First-principles data

Within r²SCAN+rVV10, Ba3Si2As4 (C2/c) is found to have a volume of 28.5 Å³ per atom. In the lab, it shows a volume of 30.00 Å³/atom (diffraction).

Within r²SCAN, Zr3Au2Al (Fd-3m) is found to have a unscreened plasma energy of free electrons of 1.85 eV, a plasmonic quality −ε1/ε2 at 633 nm of 0.26, a sunlight absorbed by an opaque piece of 42 %, a daylight through a 10 nm film of 28 % and a mean interband ε2 from 800 to 2500 nm of 44.

Within r²SCAN+U, AlCrO4 (Cmmm, orthorhombic) is found to have a resistivity times mean free path along worst axis of 95.2 ×10⁻¹⁶ Ω m² and a spin polarisation of current of 100 %.

Within r²SCAN, GdPdSn (Pnma, orthorhombic) (remark: metallic, and in good metals electrons carry most of the heat) is found to have a bulk over shear modulus of 2.49, a longitudinal sound speed of 3.97 km/s, a transverse sound speed of 2.03 km/s, a mean sound speed of 2.27 km/s, a Debye temperature of 240 K and a minimum lattice thermal conductivity of 0.56 W/(m K).

Within r²SCAN, AcPaNi2Si2 (P-3m1, trigonal) is found to have a colour CIELAB (L*) of 77, a colour CIELAB (a*) of 0.00, a colour CIELAB (b*) of 7 and a colour CIELAB (C*) of 7.

Within r²SCAN, NiRu3P8 (P2/m, monoclinic) is found to have an interband ε2 (0.5 eV) of 12, an interband ε2 (0.75 eV) of 10, an interband ε2 (1 eV) of 5.9, an interband ε2 (1.25 eV) of 6.6, an interband ε2 (1.5 eV) of 5.8 and an interband ε2 (2 eV) of 10.

Within r²SCAN+rVV10, La6AuSe5 (C2/m, monoclinic) is found to have an absorption of a small sphere in water (400 to 700 nm) of 28 μm²/μm³ and an absorption of a small sphere in water (700 to 1350 nm) of 11 μm²/μm³.

Within r²SCAN, Hf5In3 (P4/mmm, tetragonal) is found to have a mean Bader charge (Hf) of 0.58 e and a mean Bader charge (In) of -0.84 e.

Within r²SCAN+U, LiMnPuO6 (P-31c, trigonal) is found to have a mean Bader charge (Li) of 0.93 e, a mean Bader charge (Mn) of 1.98 e, a mean Bader charge (Pu) of 2.74 e and a mean Bader charge (O) of -0.94 e.

Within r²SCAN, La2YAl2 (Immm, orthorhombic) is found to have a field gradient Vzz (La) of 19.6 ×10²¹ V/m², a field gradient's asymmetry (La) of 0.74, a quadrupole coupling size (La) of 97.7 MHz, a highest NQR line (La) of 19.7 MHz, a field gradient Vzz (Y) of 11.5 ×10²¹ V/m² and a field gradient's asymmetry (Y) of 0.70.

YCmV2O8 (I-4m2) was studied in r²SCAN, where its calculated band gap equals 2.48 eV.

Gd3AgSiS7 (P63) was studied in r²SCAN, where its formation energy equals -1.70 eV per atom.

Ca2PdCu4As3 (P-4m2, tetragonal) was studied in r²SCAN, where its colour CIELAB (L*) equals 75, its colour CIELAB (a*) equals -2, its colour CIELAB (b*) equals 11 and its colour CIELAB (C*) equals 11.

CuCl5 (P2/m) was studied in r²SCAN+rVV10, where its net magnetic moment equals 0.15 μB per atom.

Within r²SCAN+U+rVV10, falottaite (MnC2O4·3H2O) is found to have a mean Bader charge (Mn) of 1.60 e, a mean Bader charge (H) of 0.64 e, a mean Bader charge (C) of 1.75 e and a mean Bader charge (O) of -1.28 e.

Within HSE06, MnIrO4 (I41md) is found to have a sizes of the largest moments within atomic spheres (Mn) of 2.76 μB, a sizes of the largest moments within atomic spheres (Ir) of 0.50 μB and a sizes of the largest moments within atomic spheres (O) of 0.15 μB.

Sc6Ge2TeS3 (C2/m) was studied in HSE06, where its calculated band gap equals 0.00 eV.

AgPbF4 (I4/mcm) was studied in HSE06, where its calculated band gap equals 2.06 eV.

Pb(N3)Br (Pnma, orthorhombic) was studied in r²SCAN, where its electron density of states mass equals 1.7 m_e, its effective density of conduction states at 300 K equals 5.7e+19 per cm³, its distance to the next conduction band equals 0.00 eV, its hole mass equals 0.90 m_e, its hole density of states mass equals 1.4 m_e and its effective density of valence states at 300 K equals 4.3e+19 per cm³.

YCoIr2Ga4 (R-3m) was studied in r²SCAN, where its sizes of spin moments (with spin-orbit coupling, Co) equals 1.20 μB.

Within r²SCAN, ZrNi2Pt (P4/mmm, tetragonal) is found to have a formation energy of -0.68 eV per atom.

Within r²SCAN, LaAu10Al2 (Fmmm, orthorhombic) is found to have a mean interband ε2 from 800 to 2500 nm of 54.

Within r²SCAN, Sc2IrSi (P21/m, monoclinic) is found to have a states at Fermi level with spin-orbit coupling of 0.46 per eV per atom and a cohesive energy with spin-orbit coupling of 5.69 eV/atom.

Within r²SCAN, YbB2O4 (Pbcn, orthorhombic) is found to have a plasma frequency of 0.57 eV, a rms Fermi velocity of 1.45 ×10⁵ m/s, a resistivity times mean free path of 483 ×10⁻¹⁶ Ω m², a lowest plasma frequency of 0.51 eV, a highest plasma frequency of 0.65 eV and a resistivity times mean free path along best axis of 395 ×10⁻¹⁶ Ω m².

Rb3Sc3HfSe8 (R-3m, rhombohedral) was studied in r²SCAN+rVV10, where its nearest neighbours (Hf–Se) equals 2.69 Å, its nearest neighbours (Sc–Se) equals 2.71 Å and its nearest neighbours (Rb–Se) equals 3.37 Å.

Within r²SCAN, AuZn6Ga12 (R-3) is found to have an absorption of a small sphere in water (400 to 700 nm) of 6.4 μm²/μm³ and an absorption of a small sphere in water (700 to 1350 nm) of 1.7 μm²/μm³.

Within r²SCAN+rVV10, CaLaBi (I4/mmm, tetragonal) is found to have a quadrupole coupling size (La) of 75.3 MHz, a highest NQR line (La) of 15.5 MHz, a field gradient Vzz (Bi) of -2.90 ×10²¹ V/m², a field gradient's asymmetry (Bi) of 0.00, a quadrupole coupling size (Bi) of 29.6 MHz and a highest NQR line (Bi) of 4.93 MHz.

Ca4CoO6 (R-3c, rhombohedral) was studied in r²SCAN+U, where its bulk modulus equals 124 GPa.

Within r²SCAN, La2Ni4PtAs3 (P-4m2, tetragonal) is found to have an absorption of a small sphere in water (400 to 700 nm) of 18 μm²/μm³ and an absorption of a small sphere in water (700 to 1350 nm) of 5.8 μm²/μm³.

Within r²SCAN+rVV10, BaSr2As6 (Cmmm) is found to have an electrons per atom (filled shells, Ba 5p) of 6.0, a band centre from the Fermi level (filled shells, Ba 5p) of -13.91 eV, an electrons per atom (filled shells, As 4s) of 1.8, a band centre from the Fermi level (filled shells, As 4s) of -10.76 eV, an electrons per atom (filled shells, As 4p) of 3.8 and a band centre from the Fermi level (filled shells, As 4p) of -3.05 eV.

Within HSE06, TlPbIn2Br6 (R3, rhombohedral) is found to have a calculated band gap of 0.39 eV.

Within r²SCAN+rVV10, C11H15NO4 (P21) is found to have an electron density of states mass of 8.2 m_e, an effective density of conduction states at 300 K of 5.9e+20 per cm³, a distance to the next conduction band of 0.00 eV, a hole mass of 15 m_e, a hole density of states mass of 9.4 m_e and an effective density of valence states at 300 K of 7.3e+20 per cm³.